{"compound": "aluminum monoxycarbide (Al2CO)", "space_group": "R-3m", "system": "substitutional magnesium on the aluminum site (Mg_Al)", "method": "a hydrogen-like model (on r²SCAN's band mass)", "remark": "a hydrogen-like estimate", "acceptor ionisation energy (EA − EV) [eV]": 0.07, "depth of the defect's deepest level from the nearer band edge [eV]": 0.07}
{"compound": "TaMnPt2", "space_group": "I4/mmm", "method": "r2SCAN", "K0 [GPa]": 226}
{"compound": "Ba2TiO4", "space_group": "P21/c", "system": "(011) surface", "method": "r²SCAN+rVV10", "surface energy σ [J m⁻²]": 0.85}
{"compound": "ZnLa2O4", "space_group": "Cmce", "method": "r2SCAN", "ΔHf [eV per atom]": -3.04}
{"compound": "CdSiN2", "space_group": "Pmc21", "method": "r2SCAN", "mass per unit volume [g/cm3]": 5.90, "energy relative to competing phases [meV/atom]": 105, "cohesion energy [eV per atom]": 4.47}
{"compound": "Cr3Nb3N(331)", "space_group": "Fd-3m", "method": "r²SCAN+rVV10", "surface energy σ [J m⁻²]": 2.94}
{"compound": "TiHCl", "space_group": "R-3m", "method": "r2SCAN", "maximum local magnetic moment [μ_B]": 0.86, "net magnetization [T]": 0.00, "energy of the lowest non-ferromagnetic order relative to the ferromagnetic state [meV per magnetic atom]": -46}
{"compound": "Zn4CdO5", "space_group": "Cmc21", "method": "HSE06", "atomic volume [Å³/atom]": 12.7}
{"compound": "4H-barium manganite", "method": "r2SCAN", "atomic volume [Å³/atom]": 12.7, "measured": "BaMnO3 (R-3m): volume 12.93 Å³/atom (diffraction)"}
{"compound": "Pt7Mg", "space_group": "Fm-3m", "method": "r2SCAN", "energy cost of the most favourable interchange of two atoms of different species [eV]": 0.82}
{"compound": "Sr7NiRh8Te8O48", "space_group": "P1", "method": "r2SCAN", "remark": "the magnetic order is undecided", "total magnetic moment per atom [μB/atom]": 0.14}
{"compound": "CdMgSi2As4", "space_group": "I-4", "system": "substitutional silver on the cadmium site (Ag_Cd)", "method": "the study of a defect (r²SCAN, along one configuration coordinate)", "full width at half height of the defect luminescence band at 300 K [eV]": 0.18}
{"compound": "Ti8CN2", "space_group": "C2/m", "system": "neutral Ti vacancy", "method": "r2SCAN", "change in total supercell magnetisation on introducing a vacancy [μ_B]": 0.00}
{"compound": "GeSeS", "space_group": "I212121", "system": "(110) surface", "method": "r2SCAN", "surface energy σ [J m⁻²]": 0.42}
{"compound": "W3Si4", "space_group": "I4/mmm", "method": "LDA", "total magnetic moment per atom [μB/atom]": 0.00}
{"compound": "RhRu2", "space_group": "Cmcm", "method": "r²SCAN, quasi-harmonic to first order", "average linear CTE at 300 K (r2SCAN) [ppm/K]": 6.8, "linear thermal expansivity α averaged from 300 K to 1000 K using the r2SCAN meta-GGA [ppm/K]": 7.3, "average Grüneisen parameter at 300 K (r2SCAN)": 2.18, "(∂P/∂T)_V at 300 K (r2SCAN) [MPa/K]": 6.34}
{"compound": "V3Ti2C4", "space_group": "C2/m", "system": "single phosphorus impurity atom", "method": "r2SCAN", "E_sol(P_C) [eV]": 0.67, "solution energy of P on the C site at saturation [eV]": 2.78, "volume change per P atom substituting for C [Å^3]": 9.8}
{"compound": "tetragonal CeC2", "space_group": "I4/mmm", "method": "r2SCAN", "K0 [GPa]": 82}
{"compound": "η-carbide-type Co3Mo3N", "method": "r²SCAN+rVV10", "maximum local magnetic moment [μ_B]": 1.91, "net magnetization [T]": 0.82, "modulus of the electron spin polarization P(EF) [%]": 32, "energy of the lowest non-ferromagnetic order relative to the ferromagnetic state [meV per magnetic atom]": 82}
{"compound": "hexagonal rhenium diboride(21-30)", "space_group": "P63/mmc", "method": "r2SCAN", "work function Φ [eV]": 4.84}
{"compound": "Zn2Sc5Sb", "space_group": "I4/mcm", "method": "r²SCAN+rVV10", "elongation of the Wulff polyhedron": 1, "flatness of the Wulff construction": 1.15, "area fraction of the dominant facet family in the Wulff shape [%]": 15, "⟨γ⟩_Wulff [J m⁻²]": 1.49, "formation energy of a 5-nanometer particle [eV per atom]": -0.300, "Wulff crystal sphericity": 0.97}
{"compound": "ZnAu4Mg3", "space_group": "Im-3m", "method": "r2SCAN", "average vacancy-set energy [eV]": 0.54}
{"compound": "AlB2-type chromium diboride(10-11)", "space_group": "P6/mmm", "system": "spin polarization neglected", "method": "r2SCAN", "surface energy σ [J m⁻²]": 0.91}
{"compound": "Al4MgGd5", "space_group": "P4/mmm", "method": "r2SCAN", "ΔHf [eV per atom]": -0.34}
{"compound": "AlMn6Ge", "space_group": "P4/mmm", "method": "r2SCAN", "mass per unit volume [g/cm3]": 6.37, "energy relative to competing phases [meV/atom]": 4, "cohesion energy [eV per atom]": 3.52, "density of states at the Fermi energy [per eV per atom]": 0.47}
{"compound": "Cd2HgMgS4(001)", "space_group": "I-42m", "method": "r²SCAN+rVV10", "surface energy σ [J m⁻²]": 0.75}
{"compound": "Cd3HgO4", "space_group": "Pmn21", "method": "r2SCAN", "K0 [GPa]": 95}
{"compound": "V2Ti2C3", "space_group": "R-3m", "method": "r2SCAN", "shear modulus [GPa]": 152, "E-modulus [GPa]": 377}
{"compound": "Cd2SiAs4(001)", "space_group": "Pnma", "method": "RPBE", "remark": "on (001), C nearest to Cd, O to As and Cd", "E_ads(dissociated CO2, adjacent fragments, RPBE) [eV]": 1.85}
{"compound": "LiNO2·H2O", "space_group": "P21/c", "method": "DD-r²SCANH", "calculated energy gap [eV]": 8.04}
{"compound": "Zr3Sc2N4(10-12)", "space_group": "P-3m1", "method": "PBEsol", "surface energy σ [J m⁻²]": 1.77}
{"compound": "CdAg3", "space_group": "I4/mmm", "method": "r2SCAN", "shear modulus [GPa]": 27, "E-modulus [GPa]": 73}